Computed values

According to PBE, CoRuF₆ in #148 has a formation energy from the elements of -1.75 eV atom⁻¹.

According to r2SCAN+rVV10, TlZnCl₃ in #63 has a formation energy from the elements of -1.33 eV atom⁻¹.

At the PBE level, Cs₃CuF₆ in #225 shows a formation energy from the elements of -2.27 eV atom⁻¹.

According to r2SCAN+rVV10, Y(CO₃)(OH)·H₂O in #9 has a formation energy from the elements of -1.97 eV atom⁻¹.

At the r2SCAN level, PaUTi in #187 shows a formation energy from the elements of -0.03 eV atom⁻¹.

According to r2SCAN+rVV10, GeTe in #166 has a net spin moment of 0.00 μ_B/atom.

At the r2SCAN+rVV10 level, UNS in #129 shows a volume per atom of 15.7 Å3/atom.

At the r2SCAN+rVV10 level, NaEuS₂ in #166 shows a G-modulus of 27.8 GPa and an elastic modulus (E) of 69 GPa.

At the r2SCAN level, Gd2Pd4PtHg in Pmmm shows a G-modulus of 44 GPa and an elastic modulus (E) of 119 GPa.

At the r2SCAN level, MgAuP in Pnma shows a crystal density of 7.92 g/cm^3, an energy above the lowest-energy combination of other phases of 167 meV per atom, a cohesive energy of 3.19 eV atom⁻¹ and a density of states at the Fermi energy of 0.09 per eV per atom.

According to HSEsol, Ca₂SiSe₄ in #62 has a calculated minimum direct energy gap of 3.41 eV, a crystal density of 3.63 g/cm^3 and an energy above the lowest-energy combination of other phases of 6 meV per atom.

According to r2SCAN+rVV10, LaAgOTe in #129 has a G-modulus of 35 GPa and an elastic modulus (E) of 90 GPa.

According to r2SCANh, Li₄Cu₂Se₃ in #71 has a volume per atom of 16.9 Å3/atom.

At the r2SCAN+rVV10 level, ScTiCl₆ in #2 (NM calculation) shows a formation energy from the elements of -2.15 eV atom⁻¹.

According to r2SCAN, FeO(OH) in #1 has a volume per atom of 9.1 Å3/atom. Measurements on FeO(OH) (Cmc21) find a volume of 9.31 Å³/atom (diffraction).

At the optB86b-vdW level, K₂PdBr₄ in #123 shows a volume per atom of 32.8 Å3/atom. As measured, it has a volume of 33.79 Å³/atom (diffraction).